Calculated properties

| Crystal | Space group | System | Method | Remark | Result | measured |
|---|---|---|---|---|---|---|
| Y₂O₂Se | I4/mmm | - | DFT (r2SCAN) | - | theoretical smallest direct gap 3.130 eV | - |
| WMoS2Se2 | - | sheet, +1.5% biaxial strain in its plane | GFN1-xTB (tight binding) | without LO-TO splitting | maximum zone-center phonon frequency (no LO-TO splitting) 389 1/cm | - |
| RhCu | P3m1 | - | DFT-PBEsol | - | formation energy per atom 0.06 eV/atom | - |
| RhAl | P3m1 | - | MACE-MPA-0 (machine-learned potential) | - | atomic volume 14.6 Å³ per atom | - |
| LiI | Fm3̄m | at 1 GPa | PET-OMat-S (machine-learned potential) | - | atomic volume 26.0 Å³ per atom | LiI (Fm-3m) at ambient pressure: volume 27.00 Å³/atom (diffraction) |
| MnFeNi₂ | Cmmm | - | revTPSS | - | average DOS within approximately ±0.4 eV of the Fermi level 0.907 states/eV per atom; maximum spin magnetic moment on a single atom 2.969 μB | - |
| CsCl-type SiRu | Pm3̄m | biaxially strained by +1.6% in the (001) plane, cell otherwise fixed | DFT-PBEsol | - | lowest Γ-point phonon frequency excluding acoustic modes (imaginary reported as negative) 209.7 1/cm | - |
| PbCdSSe | P4/mmm | - | DFT (r2SCAN) | - | formation energy per atom -0.59 eV/atom | - |